* YSc2InN4 (No. 160), neutral Y vacancy (VY), 32-atom host supercell, chemical potentials taken from the elemental phases: PET-OMat-S (machine-learned potential) E_form 7.8 eV
* FePt2Ni (No. 123): DFT (PBE) formation energy -0.2 eV per atom
* ScGaN2 (No. 156), (11-20) facet, 10.1 Å slab: r2SCAN meta-GGA calculated minimum direct energy gap 2.330 eV
* ZrCuSiP (No. 129): DFT (PBEsol) lattice constant a 3.563 Å, cell parameter along the c axis 9.356 Å, crystal density 5.979 g cm⁻³, mean distance to the closest neighbouring atom 2.501 Å, shortest interatomic distance 2.404 Å; vs experiment: a = 3.566, c = 9.421 Å (powder X-ray diffraction)
* MnPdGe (P-62m), (10-10) surface, 10.1 Å film: DFT (PBEsol) work function Φ 4.5 eV
* PbCdTe2 (R-3m), (11-20) surface, 4.5 Å film: DFT (PBE) surface energy per unit area 0.1 J m⁻²
* Al2NP (No. 166), (10-10) facet, 4.5 Å slab: MACE-MPA-0 (machine-learned potential) surface energy per unit area 0.8 J m⁻²
* γ-stannous fluoride (No. 92), (001) facet, 12.4 Å slab: rSCAN (remark: doubtful: it includes the strain energy of another functional's geometry) surface energy per unit area 0.1 J m⁻²
* Cd3F2Br4 (No. 139): SevenNet-0 (machine-learned potential) formation energy -1.3 eV per atom
* PtGe2 (platinum digermanide) (No. 58), (010) facet, 6.2 Å slab: revPBE work function Φ 4.4 eV
* In2AlSb3 (No. 119): MACE-MPA-0 (machine-learned potential) formation energy -0.1 eV per atom
* BN (boron nitride) (No. 187), two-dimensional crystal, N = 3 layers: rev-vdW-DF2 ionisation energy 5.9 eV
* Ba3Sr3GaBiO2 (No. 115), neutral Ba vacancy (VBa) (14-fold site), 30-atom host supercell, chemical potentials taken from the elemental phases: r2SCAN meta-GGA (remark: doubtful: it includes the strain energy of another functional's geometry) E_form 0.7 eV
* SnSiS2Se2 (No. 6): optB88-vdW (remark: doubtful: it includes the strain energy of another functional's geometry) formation energy -0.4 eV per atom
* Hf2TaC3 (No. 71), neutral C vacancy (VC) (site 1 of 2), 30-atom host supercell, chemical potentials taken from the elemental phases: DFT (PBEsol) E_form 1.1 eV
* CsKSe (F-43m), (110) surface, 11.3 Å film: SevenNet-0 (machine-learned potential) surface energy per unit area 0.1 J m⁻²
* PbSiGe2 (No. 156), (11-20) facet, 8.3 Å slab: optB88-vdW ionisation energy 4.4 eV
* K8LiAlP4 (No. 12), Ge-on-P substitution (GeP) (8-fold site), 12.5% Ge-doped: DFT (PBE) (remark: doubtful: the moment doesn't fit the electron count, so bands are partly filled on this k-mesh) net magnetic moment of the simulation cell (spin only) 1.111 μ_B, maximum local spin moment 0.151 μ_B
* TaCo2Cu (No. 156): DFT (PBE) electronic density of states near the Fermi level (within about 0.2 eV) 0.931 states/eV per atom, mean Fermi speed 2.918 10⁵ m/s, degree of spin polarisation around EF -47.69 %, maximum local spin moment 1.689 μ_B
* Ti2SiGe3 (No. 5), (100) facet, 6.4 Å slab: DFT (PBEsol) electronic density of states near the Fermi level (within about 0.2 eV) 0.667 states/eV per atom
* CdZnTe2 (R3m): DFT (PBEsol) lattice constant a 4.432 Å, cell parameter along the c axis 21.87 Å, crystal density 5.797 g cm⁻³, mean distance to the closest neighbouring atom 2.677 Å, shortest interatomic distance 2.626 Å
* Pd4Se4Te3S (P1): DFT (PBEsol) average volume per atom 21 Å^3/atom
* SrCu2Ge2 (No. 139), (100) facet, 6.3 Å slab: DFT (PBE) work function Φ 4.0 eV
* TiGe2O6 (No. 5), (001) facet, 11.6 Å slab: DFT-LDA calculated minimum direct energy gap 3.786 eV